Simulation summary

InGeTe (space group R-3m) by rev-vdW-DF2 => volume 31.7 Å³/atom
LuZn15Ge16P32 (space group I-4) by DFT-r2SCAN => volume 20.2 Å³/atom
RaAl2O4 (space group P6_322) by r²SCAN+rVV10 => density 5.34 g/cm³, energy above competing phases -64 meV/atom, cohesive energy 6.27 eV/atom
Y2Ag2Zn(0 1 1) surface (space group Immm) by r²SCAN+rVV10 => surface energy 1.23 J/m2
AgGe3Te4(1 0 -1) surface (space group Pm) by DFT-r2SCAN => surface energy 0.20 J/m2
PdSc8In7F48 (space group P-1) by DFT-r2SCAN => bulk modulus 14 GPa
Ta8Mo (space group I4/mmm) by DFT-r2SCAN (remark: 62% if the elements aren't told apart) => share of the equilibrium shape on its main form of face 39 %
Y4N3S(01-18) surface (space group R-3m) by DFT-r2SCAN => work function 1.81 eV
SrRu2Sb2 (space group I4/mmm) by r²SCAN+rVV10 => bulk modulus 93 GPa
Sr6Cu3N5 (space group P42mc), interstitial Co by DFT-r2SCAN (remark: with one Cu atom pushed out of its site, may include the filling of a band, with the framework broken) => binding energy of one added Co atom -1.73 eV
Ba4In2Te2S5(1 0 0) surface (space group P4/mbm) by r²SCAN+rVV10 (remark: about 1.3 eV less on a face of like energy) => semilocal electron affinity 2.70 eV, semilocal ionisation energy 5.09 eV
Nd3ZnN(0 1 0) surface (space group Pnma) by DFT-r2SCAN (remark: on the Nd side of (010), next to Nd) => energy of H2's fragments side by side in r2SCAN -1.79 eV
Er3CuAu2Al3 (space group P-62m) by DFT-r2SCAN => density 9.78 g/cm³, energy above competing phases -22 meV/atom, states at Fermi level 0.50 per eV per atom
Aurivillius-phase SrBi2Ta2O9 (space group Cmc2_1), Ge-for-Bi substitution by r²SCAN, against HSE06's band edges => defect's donor level, below the conduction-band bottom 1.22 eV, defect's acceptor level, above the valence-band top 2.53 eV, defect's deepest level, from the nearer band edge 1.22 eV
CdAlAsSe (space group R3m) by DFT-HSE06 => theoretical least direct gap 1.94 eV, density 4.78 g/cm³, energy above competing phases 19 meV/atom
Zn4MnTe4S (space group I-4) by r²SCAN+rVV10 => density 5.35 g/cm³, energy above competing phases 58 meV/atom, cohesive energy 2.92 eV/atom
Ho2Ru3Ga9 (space group Cmcm) by DFT-r2SCAN => density 9.09 g/cm³, energy above competing phases -8 meV/atom, states at Fermi level 0.43 per eV per atom
In4(P2S6)3 (space group P2_1/c) by a fit to the RPA's screening (on r²SCAN's bands) => inverse range of the screening 1.25 Å⁻¹
Mn2VO5 (space group Pnma) by DFT-HSE06 => theoretical band gap 1.60 eV
ScHfN2 (space group P6_3/mmc) by DFT-r2SCAN => density 9.12 g/cm³, cohesive energy 7.03 eV/atom, states at Fermi level 0.333 per eV per atom
Ti3Si2(1 0 0) surface (space group P4/mbm) by DFT-r2SCAN => work function 3.89 eV
Rb2AgVTe4 (space group Fddd) by DFT-r2SCAN => net magnetic moment 0.00 μB/atom
Gd3RuO7 (space group Cmc2_1) by DFT-r2SCAN (remark: the magnetic order is undecided) => largest atomic moment 6.87 μB, magnetisation 0.56 T, lead of parallel spins over the best other order -12 meV per magnetic atom
Er3Zn7Ga4(1 1 1) surface (space group C2/m) by DFT-r2SCAN => surface energy 1.32 J/m2
Sr3MgSi2O8 (space group C2/c) by DD-RSH-CAM with spin-orbit coupling => theoretical band gap 8.61 eV; vs experiment: Sr3MgSi2O8 (monoclinic P21/a, P21/c): band gap 5.96 eV (powder, diffuse reflectance spectroscopy)
La5Si2Bi2 (space group Cmce) by r²SCAN+rVV10 => theoretical band gap 0.00 eV
chalcopyrite ZnGeP2 (space group I-42d), (110) surface by r²SCAN+rVV10 => surface energy 1.04 J/m2
Hf5Sn2N3 (space group R-3m), neutral N vacancy, N-rich by DFT-r2SCAN => formation energy 3.20 eV
InAsTe3(0 0 1) surface (space group P2_1/m) by DFT-r2SCAN => surface energy 0.05 J/m2
Er5Pd2Te (space group I4/mcm) by DFT-r2SCAN (remark: 4f levels left out) => theoretical band gap 0.00 eV
La2AgN(0 1 0) surface (space group Cmcm) by DFT-r2SCAN => work function 3.27 eV
Cd8Te7Se (space group F-43m), Ga-for-Cd substitution by a hydrogen-like model (on r²SCAN+rVV10's band mass) (remark: a hydrogen-like estimate) => defect's donor level by HSE06, below the conduction-band bottom 0.01 eV, defect's deepest level by HSE06, from the nearer band edge 0.01 eV